## RuMoGe2Si2 (Amm2, No. 38)
r²SCAN results
average DOS within approximately ±0.2 eV of the Fermi level: 0.509 states/eV per atom

## B2 NiGa
PBEsol results
average DOS within approximately ±0.2 eV of the Fermi level: 0.429 states/eV per atom
Fermi velocity averaged over the Fermi surface: 6.987 10⁵ m/s

## Hf3C2 (P63/mmc, No. 194), at 6 GPa
PBEsol results
average DOS within approximately ±0.2 eV of the Fermi level: 0.252 states/eV per atom

## Mo2V2Se3Te5, sheet
PBE+D3(BJ) results
average DOS within approximately ±0.2 eV of the Fermi level: 0.498 states/eV per atom

## FeNi2 (Cmmm), +1.5% biaxial strain in the (100) plane
revTPSS results
average DOS within approximately ±0.2 eV of the Fermi level: 0.775 states/eV per atom
spin polarization around the Fermi energy: -60.31 %
largest local magnetic moment (spin contribution): 2.819 μB

## LaRu3Si2 (P6/mmm), -2.4% biaxial strain in the (0001) plane, other dimensions held
LAK results
average DOS within approximately ±0.2 eV of the Fermi level: 0.780 states/eV per atom

## Hg4SeSTe2 (P4/mmm, No. 123)
r²SCAN results
average DOS within approximately ±0.2 eV of the Fermi level: 0.514 states/eV per atom

## GeSi2C2Sn (Cm, No. 8), +0.75% biaxial strain in the (100) plane
PBE results
average DOS within approximately ±0.2 eV of the Fermi level: 0.092 states/eV per atom
strain energy: 1.305 meV atom⁻¹
mean in-plane stress (negative in compression): 1.926 GPa

## CoAl (cobalt aluminide) (P3m1, No. 156)
revTPSS results
average DOS within approximately ±0.2 eV of the Fermi level: 0.879 states/eV per atom
Fermi velocity averaged over the Fermi surface: 2.443 10⁵ m/s
spin polarization around the Fermi energy: -48.48 %
largest local magnetic moment (spin contribution): 1.347 μB

## L10 NiFe, +0.5% biaxial strain in the (001) plane
PW91 results
average DOS within approximately ±0.2 eV of the Fermi level: 0.639 states/eV per atom
Fermi velocity averaged over the Fermi surface: 4.501 10⁵ m/s
spin polarization around the Fermi energy: -45.95 %
largest local magnetic moment (spin contribution): 2.677 μB
expt.: unstrained Fe0.5Ni0.5 (alloy, Fm-3m): ordered moment = 2.54 μB (single crystal, for Fe, 300 K, disordered, neutron scattering)

## hcp magnesium (P63/mmc, No. 194), at 1.5 GPa
r²SCAN results
remark: doubtful
average DOS within approximately ±0.2 eV of the Fermi level: 0.324 states/eV per atom

## AgLi (P4/mmm, No. 123)
PBE results
average DOS within approximately ±0.2 eV of the Fermi level: 0.300 states/eV per atom
Fermi velocity averaged over the Fermi surface: 9.405 10⁵ m/s

## Yb3SnO (Pm-3m)
PBEsol results
remark: doubtful
average DOS within approximately ±0.2 eV of the Fermi level: 0.040 states/eV per atom
GH: 60.88 GPa
E_Hill: 142.2 GPa
elastic stiffness c11: 153.0 GPa

## Pt2Ni2Ga3Al3 (Pm, No. 6)
LDA results
average DOS within approximately ±0.2 eV of the Fermi level: 0.227 states/eV per atom

## CoCd (P-6m2)
SCAN results
average DOS within approximately ±0.2 eV of the Fermi level: 0.689 states/eV per atom
Fermi velocity averaged over the Fermi surface: 4.278 10⁵ m/s
spin polarization around the Fermi energy: -58.50 %
largest local magnetic moment (spin contribution): 1.947 μB

## Pb2SbVO6 (Amm2)
PBEsol results
remark: doubtful: the run may have ended in a false, metastable or unconverged electronic or spin state
average DOS within approximately ±0.2 eV of the Fermi level: 0.298 states/eV per atom
spin polarization around the Fermi energy: 83.20 %
largest local magnetic moment (spin contribution): 1.428 μB

## Hg2SSe (Amm2, No. 38), on the lattice of Pb2SSe
LDA results
remark: doubtful
average DOS within approximately ±0.2 eV of the Fermi level: 0.267 states/eV per atom

## Ta3Ti2C5 (C2/m, No. 12)
PW91 results
average DOS within approximately ±0.2 eV of the Fermi level: 0.311 states/eV per atom

## B2 ruthenium aluminide (Pm-3m, No. 221), at 6 GPa
r²SCAN results
average DOS within approximately ±0.2 eV of the Fermi level: 0.730 states/eV per atom
Fermi velocity averaged over the Fermi surface: 5.989 10⁵ m/s
m.p.: 2944 K
expt.: RuAl (Pm-3m) at ambient pressure: melting point = 2306 K

## InBNSb (R3m), +0.75% uniaxial strain along [11-20]
PBEsol results
average DOS within approximately ±0.2 eV of the Fermi level: 0.126 states/eV per atom
strain energy: 0.432 meV atom⁻¹
longitudinal stress in uniaxial tension (+) or compression (−): 1.080 GPa

## B2 LiPd
LDA results
average DOS within approximately ±0.2 eV of the Fermi level: 0.325 states/eV per atom
Fermi velocity averaged over the Fermi surface: 7.735 10⁵ m/s
GH: 38.21 GPa
E_Hill: 101.8 GPa
elastic stiffness c11: 132.8 GPa
elastic stiffness c12: 85.59 GPa

## As2PI (R-3m, No. 166), at 4.5 GPa
PBEsol results
average DOS within approximately ±0.2 eV of the Fermi level: 0.493 states/eV per atom
Fermi velocity averaged over the Fermi surface: 8.556 10⁵ m/s

## IrNiSi2 (Pmn21, No. 31)
LDA results
average DOS within approximately ±0.2 eV of the Fermi level: 0.179 states/eV per atom

## LaNiAsO (P4/nmm, No. 129), at 4 GPa
r²SCAN results
average DOS within approximately ±0.2 eV of the Fermi level: 0.382 states/eV per atom

## Ag3In2Sn (P4/mmm, No. 123), +1.5% uniaxial strain along [100]
r²SCAN results
average DOS within approximately ±0.2 eV of the Fermi level: 0.352 states/eV per atom
longitudinal stress in uniaxial tension (+) or compression (−): 0.672 GPa

## TaVB2 (R-3m, No. 166)
PBEsol results
average DOS within approximately ±0.2 eV of the Fermi level: 0.252 states/eV per atom
Fermi velocity averaged over the Fermi surface: 4.587 10⁵ m/s

## ZrVS4 (P-6m2, No. 187)
PBE+D3(BJ) results
average DOS within approximately ±0.2 eV of the Fermi level: 0.331 states/eV per atom
spin polarization around the Fermi energy: -52.33 %
largest local magnetic moment (spin contribution): 0.723 μB

## SmLa (R-3m)
RPBE results
average DOS within approximately ±0.2 eV of the Fermi level: 4.250 states/eV per atom
spin polarization around the Fermi energy: 65.18 %
largest local magnetic moment (spin contribution): 5.792 μB

## TiSnAs2Te2 (Imm2, No. 44)
r²SCAN+rVV10 results
average DOS within approximately ±0.2 eV of the Fermi level: 0.544 states/eV per atom

## TaVO4 (Cmmm)
PBEsol results
average DOS within approximately ±0.2 eV of the Fermi level: 0.545 states/eV per atom
spin polarization around the Fermi energy: 93.89 %
largest local magnetic moment (spin contribution): 1.689 μB

## YIn2Bi2As (P-6m2, No. 187)
PBE+D3(BJ) results
average DOS within approximately ±0.2 eV of the Fermi level: 0.066 states/eV per atom

## MnFe2Ni3 (P4/mmm, No. 123), +0.8% biaxial strain in the (001) plane
LDA results
average DOS within approximately ±0.2 eV of the Fermi level: 1.196 states/eV per atom
spin polarization around the Fermi energy: -20.16 %
largest local magnetic moment (spin contribution): 2.167 μB
strain energy: 1.616 meV atom⁻¹
mean in-plane stress (negative in compression): 2.762 GPa